Computed values

DFT-LDA predicts that Rb2NaIrCl6 (No. 87) (remark: without LO-TO splitting) has a top optical phonon of 358 cm-1. TASK gives MgSiPAs (No. 24) a hole mass (harmonic mean over directions) of 0.362 m_e. r2SCAN+D3(BJ) gives Ga2SiSe (No. 122) (-1% biaxial strain in the (100) plane) a mean electronic relative permittivity of 11.01 and a long-wavelength refractive index (mean over directions) of 3.318. r2SCAN+D3(BJ) gives YTeBr (No. 59) (+2% biaxial strain in the (001) plane) (remark: without LO-TO splitting) a top optical phonon of 193 cm-1. GGA-PBEsol predicts that Zn3SiGe2P6 (No. 5) has a longitudinal speed of sound in a polycrystal of 6.255 km/s, a transverse speed of sound in a polycrystal of 3.603 km/s and an elastic Debye temperature of 443.9 K. DFT-LDA predicts that MoPb2 (No. 140) has a density of states within about 0.4 eV of the Fermi level of 0.529 states/eV per atom and a highest zone-centre vibration of the computed cell of 196.5 cm⁻¹. PET-OMat-S (machine-learned potential) predicts that tetragonal InTe (I4/mcm) has an energy of formation of -0.31 eV/atom. In the lab, it shows a formation enthalpy of -17.2 kcal/mol (298 K). rigid-ion Morse (force field) gives rutile-type zirconium oxide (at 6 GPa) a volume of 12.5 Å³/atom. Experiment gives ZrO2 (P21/c) at ambient pressure a volume of 11.70 Å³/atom (diffraction). HSE06 hybrid DFT predicts that Ga2Al2As3Sb (Cmm2) (+2% uniaxial strain along [010]) has a lattice constant a of 8.202 Å, a lattice constant b of 8.377 Å, a lattice constant c of 5.749 Å, a density of 4.540 g/cm³, a mean distance to the nearest neighbour of 2.499 Å and a shortest distance from Sb to its first shell of neighbours of 2.596 Å. r2SCAN+SOC predicts that Li2TlAsI6 (No. 148) (-1% uniaxial strain along [0001]) has a volume of 37.6 Å³/atom. PET-OMat-S (machine-learned potential) predicts that Ta2W4Mo (No. 166) has a lowest optical phonon at the zone centre (negative if imaginary) of 128.2 cm⁻¹. vdW-DF-cx predicts that Hf2CN4 (No. 164) (+1% uniaxial strain along [0001]) has an energy relative to the unstrained cell of 1.013 meV/atom and a uniaxial stress, positive in tension of 2.725 GPa. GGA-PBEsol gives GeSi3C6 (No. 8) (at 5 GPa) a lowest optical phonon at the zone centre (negative if imaginary) of 147.3 cm⁻¹. GFN1-xTB (tight binding) gives Sn5Ge2Si3 (No. 44) (remark: without LO-TO splitting) a top optical phonon of 420 cm-1. WC gives IrCu2Al (I4/mmm) a density of states within about 0.2 eV of the Fermi level of 0.514 states/eV per atom and a mean Fermi velocity of 5.188 10⁵ m/s. vdW-DF-cx gives K4Na3LiS2Se2 (No. 42) a mean electron mass of 0.28 m_e. HSE06 hybrid DFT gives SrLaAgAl (No. 216) an elastic constant C44 of 29.52 GPa, a Poisson's ratio (Hill average) of 0.285, a longitudinal speed of sound in a polycrystal of 3.646 km/s, a transverse speed of sound in a polycrystal of 1.999 km/s and an elastic Debye temperature of 215.0 K. rMS-RPBEl gives Mg3CdO4 (No. 156) a calculated smallest direct gap of 1.409 eV. HSE06 hybrid DFT gives W2CoIr3 (No. 166) (remark: not the ground state) an energy of formation of 0.17 eV/atom. PET-OMat-S (machine-learned potential) predicts that MgTe (Cm) has a volume of 34.5 Å³/atom. Experimentally, MgTe (P63mc) has a volume of 33.00 Å³/atom (diffraction). DFT-LDA gives aluminum orthophosphate (AlPO4) (No. 4) (+1.2% biaxial strain in the (001) plane) a volume of 14.6 Å³/atom. When unstrained AlPO4 (P3221) is measured, the volume is 12.88 Å³/atom (298 K, diffraction). MACE-MPA-0+D3(BJ) (machine-learned potential) gives Cs2P2SO5 (Imm2) a highest zone-centre vibration of the computed cell of 1169 cm⁻¹. GGA-PBEsol gives Sr3Se2Te (No. 164) a lowest optical phonon at the zone centre (negative if imaginary) of 71.43 cm⁻¹, a mean electronic relative permittivity of 5.758, a mean lattice thermal conductivity at 300 K of 6.795 W/(m K), a lattice thermal conductivity across the c axis at 300 K of 6.631 W/(m K), a lattice thermal conductivity along the c axis at 300 K of 7.120 W/(m K) and a mean lattice thermal conductivity at 300 K with a single isotope of each element of 7.029 W/(m K). rVV10 gives GaPSe4 (No. 112) an energy of formation of -0.21 eV/atom.